ZnMg3SeTe3 [Cm, #8], (100) in-plane biaxial strain of +1.5% / r2SCAN / volume: 31 Å³ per atom
Ca2Ta2O7 [C2/m] / r2SCAN / volume: 16 Å³ per atom [observed: Ca2Ta2O7 (Fd-3m): volume 12.67 Å³/atom (diffraction)]